Simulation summary

La2FeTiS6 (space group Fm-3m); r2SCAN; volume: 19.6 Å3/atom
PdBi2MnO6 (space group C2/c); PBE+U; net magnetic moment μ: 0.00 μB per atom
NaMnP (space group P4/nmm), -1.5% (100) biaxial strain; SevenNet-0 (machine-learned potential); strain-induced change in total energy: 1.961 meV atom⁻¹; ⟨σ∥⟩ (tension positive): -1.226 GPa
ZrSiTe (space group P4/nmm); PET-OMAD-S+D3(BJ) (machine-learned potential); volume: 19.5 Å3/atom [experimental value: volume = 21.66 Å³/atom (295 K, diffraction)]
SrMgCuP2 (space group P3m1); PBE; formation energy per atom: -0.67 eV per atom
GaAlAsSb (space group P3m1), -1% biaxial strain in the (0001) plane; PBEsol; volume: 25.3 Å3/atom
LiOH (space group P4/nmm), (001) in-plane biaxial strain of +2%, no out-of-plane cell relaxation; LDA; average electron effective mass: 0.66 m_0
TiSnO4 (space group I-4m2); PBE0; calculated lowest direct bandgap: 4.946 eV
AgCuIn2 (space group P4mm); rev-vdW-DF2; lattice parameter along the a axis: 3.216 Å; c lattice constant: 7.720 Å; crystal density: 8.341 g cm⁻³; average nearest-neighbor distance: 2.807 Å
Au2CuSn3 (space group C2/m), +1% [010] uniaxial strain; PBE; density of electronic states g(E) within roughly 0.4 eV on either side of the Fermi level: 0.370 states/eV per atom; uniaxial stress σ (positive in tension): 0.247 GPa
Mn3Co (space group P4/mmm); vdW-DF-C09 (remark: doubtful); net magnetic moment μ: 1.40 μB per atom
Co9Rh (space group Amm2); PBE; formation energy per atom: 0.01 eV per atom
cubic WO3, -3% [110] uniaxial strain; vdW-DF-C09; volume: 13.7 Å3/atom [experimental value: unstrained WO3 (P21/c): volume = 13.22 Å³/atom (diffraction)]
LiCuGa2S4 (space group Fmm2); PBEsol; crystal density: 3.741 g cm⁻³; average nearest-neighbor distance: 2.288 Å
Sr3ZnO4 (space group Pm-3m); r2SCAN (remark: doubtful: it includes the strain energy of another functional's geometry); formation energy per atom: -2.40 eV per atom
InN (space group F-43m), +3% [110] uniaxial strain; PBE; strain-induced change in total energy: 6.044 meV atom⁻¹; uniaxial stress σ (positive in tension): 3.929 GPa
V6GaSi (space group Pm-3), (001) in-plane biaxial strain of +3%, no out-of-plane cell relaxation; PBE; calculated electronic band gap: 0.00 eV
HfTiSiGe (space group Pmm2), at p = 8 GPa; PBE; volume: 15.9 Å3/atom
Ti3MoSi2C6 (space group C2), -2% biaxial strain in the (001) plane; PBEsol; density of electronic states g(E) within roughly 0.4 eV on either side of the Fermi level: 0.426 states/eV per atom; strain-induced change in total energy: 5.621 meV atom⁻¹; ⟨σ∥⟩ (tension positive): -3.752 GPa
Ti4AlGeC2 (space group P-6m2), -1.2% biaxial strain in the (0001) plane; PBE; lattice parameter along the a axis: 3.041 Å; c lattice constant: 13.45 Å; crystal density: 4.858 g cm⁻³; average nearest-neighbor distance: 2.281 Å; min. Ge–1NN distance: 2.757 Å; longest Ge bond length in the first coordination shell: 3.041 Å
TaTiIr2 (space group P4/mmm); MACE-MPA-0 (machine-learned potential); formation energy per atom: -0.72 eV per atom
Pb3HfNb2O9 (space group Cmmm); LDA; volume: 13.1 Å3/atom
HfGe3O8 (space group Cmmm), (001) in-plane biaxial strain of -3.6%, no out-of-plane cell relaxation; r2SCAN; average nearest-neighbor distance: 1.858 Å; min. Ge–1NN distance: 1.816 Å; longest Ge bond length in the first coordination shell: 1.905 Å
ordered Si0.5Ge0.25Sn0.25 (space group P-4m2), -0.75% (001) biaxial strain; LAK; calculated lowest direct bandgap: 0.862 eV
FeB (space group Pnma), -4.5% [100] uniaxial strain; WC; density of electronic states g(E) within roughly 0.2 eV on either side of the Fermi level: 0.724 states/eV per atom; spin polarization around the Fermi energy: -77.22 %; maximum local spin moment: 1.150 μB [experimental value: unstrained FeB (Pnma): ordered moment = 1.1 μB (for Fe, 4 K, magnetisation)]
Zn3InGaO6 (space group R3m), +1.5% [0001] uniaxial strain; PBE+D3(BJ); average electron effective mass: 0.16 m_0 [experimental value: unstrained Zn3InGaO6 (R-3m): electron mass = 0.2 m_e (Seebeck coefficient against carrier density)]
ordered W0.5Mo0.5O3 (space group Pmm2), uniaxial ε_[001] = +1.5%, ε⊥ = 0; LDA; strain-induced change in total energy: 2.421 meV atom⁻¹; uniaxial stress σ (positive in tension): 3.444 GPa
Sb2SSeI2, isolated sheet; r²SCAN+D3(BJ); electron affinity χ: 4.33 eV
InAl4P5 (space group R3m), +1% uniaxial strain along [0001], other dimensions held; GFN1-xTB (tight binding); strain-induced change in total energy: 0.925 meV atom⁻¹; uniaxial stress σ (positive in tension): 1.310 GPa
CoPtNi2 (space group C2/m); r2SCAN; calculated electronic band gap: 0.00 eV
Ge2Si (space group Imma); r2SCAN; average electron effective mass: 0.23 m_0
ScGaGeSiO7 (space group P1), -2% (001) biaxial strain; r2SCAN; volume: 11.0 Å3/atom